ordered MgHf0.5Zr0.5Cu2 [P4/mmm] by HSE → calculated band-gap energy 0.00 eV
GaAl2B2N5 [R3m] by PET-MAD-S 1.6 (machine-learned potential) → formation energy -1.00 eV/atom
Pb2CdI6 [P-31m], at 1.5 GPa by HSE06+D3 → change in cell volume -9.642 %
TaTiMo2 [C2/m] by HSE → atomic volume 16.2 Å3/atom
B19 TiAu [Pmma] by r²SCAN (remark: doubtful: the average over energy may be far from the value at the Fermi level itself, and can even change the other way) → D(E) averaged from about 0.2 eV below to about 0.2 eV above EF 0.739 states/eV per atom
MoWIrNi [Fmmm] by LDA (remark: doubtful: it includes the strain energy of another functional's geometry) → ΔH_mix relative to Mo2IrNi (Pmmm) and W2IrNi (Pmmm) -3.108 meV per atom
ordered Cd0.75Hg0.25S0.75Te0.25 [R3m] by evGW0@r²SCAN → calculated lowest direct bandgap 1.059 eV
Mg2PtGaO6 [R3] by HSE → K0 197 GPa
lead bromide (PbBr2) [P42/mnm] by GGA-PBEsol → atomic volume 37.4 Å3/atom; vs lab value: PbBr2 (Pnma): volume 30.34 Å³/atom (diffraction)
Mg2ZnP2 [P3m1] by HSE → calculated lowest direct bandgap 2.238 eV
AuGeAs2 [C2/m], at 20 GPa by HISS+SOC → calculated band-gap energy 0.00 eV
AsSCl [P63mc] by LDA → static dielectric constant κ 36.9
Mg2ScAg [P4/mmm] by r²SCAN-L → calculated band-gap energy 0.00 eV
Ti2SiC [P4/mmm] by r²SCAN → atomic volume 13.3 Å3/atom
TaMoS3Te [P3m1] by r²SCAN+SOC (remark: doubtful: a missing or small moment may come from starting with too little spin, or none) → net magnetic moment μ 0.00 Bohr magnetons per atom
CdTl4Sb4Te [R3m] by r²SCAN → D_calc 6.895 g/cm^3, mean distance to the closest neighbouring atom 2.872 angstrom, lattice parameter a 4.731 angstrom, cell length c 57.58 angstrom, avg. NN distance at the Te site (4 neighbors) 2.907 angstrom
hcp aluminum [P63/mmc], +1.6% uniaxial strain along [0001], other dimensions held by vdW-DF3-opt1 (remark: without LO-TO splitting) → highest Γ-point phonon frequency 286 cm-1
Li2LaLuTe4 [P2/m] by PET-MAD-S 1.6 (machine-learned potential) → formation energy -1.53 eV/atom
Ag2Cu3Ge [R-3m] by r²SCAN → electron-phonon resistivity at 300 K 12.1 μΩ·cm
Fe4Ni5 [I4/mmm] by GGA-PBEsol → net magnetic moment μ 1.52 Bohr magnetons per atom
In2Ag2SnSb [P4mm] by HISS+SOC → D(E) averaged from about 0.2 eV below to about 0.2 eV above EF 0.285 states/eV per atom
RbLi2YCl6 [R-3] by WC (remark: doubtful) → effective mass of electrons 2.22 m_0
Mg2PdAl [P63/mmc] by optB88-vdW → D(E) averaged from about 0.2 eV below to about 0.2 eV above EF 0.322 states/eV per atom
Zr2Te [P63/mmc], on the lattice of Zr2Se by LDA → D(E) averaged from about 0.2 eV below to about 0.2 eV above EF 0.421 states/eV per atom